compound; space group; case; theory; remark; maximum zone-center phonon frequency (no LO-TO splitting) [cm-1]; measured
MgZn2As2; P-3m1; in the MgZn2P2 lattice; HSE06 hybrid DFT; without LO-TO splitting; 271; -
monoclinic Cu2SiS3; -; ε_biax = +3% in the (001) plane; DFT (PBEsol); without LO-TO splitting; 513; -
Nb2TaMo3; P4mm; -; DFT (PBEsol); without LO-TO splitting; 255; -
CsLiSnBr4Cl2; C2; -1% biaxial strain in the (001) plane; DFT (PBEsol); without LO-TO splitting; 295; -
Ti2Nb2N3; C2/m; -; DFT (PBEsol); without LO-TO splitting; 620; -
MgZn2In2Se6; P1; -; MACE-MPA-0 (machine-learned potential); without LO-TO splitting; 279; -
CsRbLi2Zn2O4; C222; -; r2SCAN meta-GGA; without LO-TO splitting; 562; -
HfTi4Se10; P-3m1; -; r²SCAN+rVV10; without LO-TO splitting; 308; -
Fe3Zn; P4/mmm; -; r2SCAN meta-GGA; without LO-TO splitting; 284; -
InBPSb; Pmm2; -; HSE06 hybrid DFT; without LO-TO splitting; 791; -
KNa2SbO4; I-42m; in the RbNa2SbO4 lattice; r²SCAN+D3(BJ); without LO-TO splitting; 712; -
CO2; R-3m; at 6 GPa; PBEsol+D3(BJ); without LO-TO splitting; 2321; CO2 (alpha-CO2 (cubic), Pa-3): highest zone-centre phonon = 2344 cm⁻¹ (film, 65 K, infrared transmission spectroscopy)
CdZn3Se3Te; P3m1; +0.75% strain applied along the [11-20] axis; Stillinger-Weber (force field); without LO-TO splitting; 322; -
CsZnScF6; P312; -; SevenNet-l3i5 (machine-learned potential); without LO-TO splitting; 467; -
FeGa; Cmcm; -; vdW-DF2; "not the ground state; without LO-TO splitting"; 252; -
Hf2C; P-3m1; -; r2SCAN meta-GGA; without LO-TO splitting; 563; -
BaSrY2Se6; Cm; -; DFT (PBEsol); without LO-TO splitting; 221; -
PtIn4; Pm-3m; -; DFT (PBEsol); without LO-TO splitting; 244; -
In5N3As2; C2; -; PET-OMAD-S (machine-learned potential); without LO-TO splitting; 508; -
Tl2SiSe3; P-1; ε_biax = -0.8% in the (001) plane; r2SCAN meta-GGA; without LO-TO splitting; 456; -
In2AlSb3; P3m1; in the In2GaSb3 lattice; PET-MAD-S 1.6+D3(BJ) (machine-learned potential); without LO-TO splitting; 316; -
MgSc2SnO6; R3; external pressure of 4 GPa; r2SCAN meta-GGA; without LO-TO splitting; 668; -
NbBSe; R-3m; +0.75% strain applied along the [1-100] axis; r²SCAN+D3(BJ); without LO-TO splitting; 670; -
Rb2CdZnP2; P-6m2; -; PET-MAD-S 1.6+D3(BJ) (machine-learned potential); without LO-TO splitting; 323; -